Computed values

Li2 Sc1 Ta1 in Pmm2, uniaxially strained by +1.5% along [100] by r2SCAN (remark: doubtful: the average over energy may be far from the value at the Fermi level itself, and can even change the other way) => density of states within about 0.2 eV of the Fermi energy 0.683 states/eV per atom
Li1 Pt1 in P-6m2 by PBEsol => density of states within about 0.2 eV of the Fermi energy 0.301 states/eV per atom, average vF 8.601 10⁵ m/s, isotropically averaged Drude plasma energy 6.870 eV, unscreened plasma energy in the basal plane 8.068 eV, intraband plasma frequency ωp (E ∥ c) 3.382 eV, orientation-averaged ρλ product 9.692 10⁻¹⁶ Ω m²
C2 Si1 Sn1 in P3m1, P3m1 ordering, 25% unlike pairs by r2SCAN (remark: doubtful: it includes the strain energy of another functional's geometry) => formation energy from the elements 0.36 eV atom⁻¹
Li2 O11 V4 in C2/m by PBE => mean Li-site bond distance (CN = 5) 2.233 angstrom
O2 Pb1 Sn1, isolated sheet, strained +2% along both in-plane axes by PBE0@PBE => calculated bandgap 3.89 eV
Co in Fm-3m by r2SCAN => density of states within about 0.2 eV of the Fermi energy 0.647 states/eV per atom, average vF 5.380 10⁵ m/s, DOS spin polarization near EF -61.16 %, largest on-site spin moment 1.893 Bohr magnetons [measured: Co (cubic close-packed (fcc), nanocrystalline, Fm-3m): ordered moment = 1.8 μB (film, 21.6 nm, for Co, 300 K, SQUID magnetometry)]
N8 Nb5 Ta3 in Pm by PBEsol => calculated bandgap 0.00 eV
In6P4SbAs in Cm by GFN1-xTB (tight binding) => minimum optical phonon frequency ω_min at the Γ point (imaginary modes negative) 24.41 1/cm
Ge7 Zr10 in P-31m, keeping the Zr10Sn7 lattice by PBEsol => density of states within about 0.4 eV of the Fermi energy 0.659 states/eV per atom
B7 Co4 Cr3 in Cmcm by PBE => volume 8.3 Å3/atom
Co1 F3 K1 in P4/mmm, at p = 4.5 GPa by LDA => density of states within about 0.4 eV of the Fermi energy 0.704 states/eV per atom, largest on-site spin moment 2.549 Bohr magnetons [measured: Co1 F3 K1 (P4/mmm) at ambient pressure: ordered moment = 3.33 μB (powder, for Co, neutron diffraction)]
Se2 Ti1 in P-3m1, keeping the SnSe2 lattice by PBE+D3(BJ) => average vF 2.008 10⁵ m/s
As1 B2 Sb1 in R3m by r2SCAN => D_calc 5.682 g/cm3, average nearest-neighbor distance ⟨dNN⟩ 2.131 angstrom, lattice parameter a 3.560 angstrom, unit cell dimension c 34.88 angstrom, mean Sb-site bond distance (CN = 4) 2.226 angstrom
3R-LaCuO2 by PBE+D3(BJ) => volume 18.3 Å3/atom [measured: volume = 18.10 Å³/atom (diffraction)]
La1 O3 Y1 in P3m1, -1.5% biaxial strain parallel to (10-10) by SevenNet-l3i5+D3(BJ) (machine-learned potential) (remark: without LO-TO splitting) => highest phonon wavenumber at q = 0 (without LO–TO splitting) 489 1/cm
Li2ZnO2 in P21/c by vdW-DF-cx => formation energy from the elements -1.75 eV atom⁻¹
alpha-AlF3 by PBE => volume 11.6 Å3/atom [measured: volume = 10.92 Å³/atom (diffraction)]
body-centered cubic Mo by PBEsol => lattice parameter a 3.131 angstrom, D_calc 10.38 g/cm3, average nearest-neighbor distance ⟨dNN⟩ 2.711 angstrom, minimum distance from Mo to any other atom 2.711 angstrom [measured: a = 3.147 Å (bcc, 298 K), density = 10.2 g/cm³ (cubic)]
Ga3 In1 O6 in R3 by PBE => volume 10.8 Å3/atom
Hf1 N6 Nb2 Ti2 Zr1 in P3m1, +2.4% biaxial strain parallel to (0001) by PBEsol => lattice parameter a 3.164 angstrom, unit cell dimension c 29.67 angstrom, D_calc 8.203 g/cm3, average nearest-neighbor distance ⟨dNN⟩ 2.187 angstrom, shortest Ti–X distance (X in the first shell) 2.123 angstrom, first-shell Ti bond distance (max.) 2.213 angstrom
In3 N5 Sc2 in R-3m by PET-OMAD-S+D3(BJ) (machine-learned potential) (remark: without LO-TO splitting) => highest phonon wavenumber at q = 0 (without LO–TO splitting) 609 1/cm
In1 Ni2 Sb1 in Pmm2, at p = 4 GPa by PBEsol => unit cell dimension c 5.176 angstrom, D_calc 9.336 g/cm3, average nearest-neighbor distance ⟨dNN⟩ 2.478 angstrom, mean Sb-site bond distance (CN = 6) 2.598 angstrom
Hg2 S1 Te6 Zn5 in R3m by SevenNet-0+D3(BJ) (machine-learned potential) => volume 28.7 Å3/atom
Cd1 Hg2 Te3 in P3m1 by PBE => bulk modulus B 34 GPa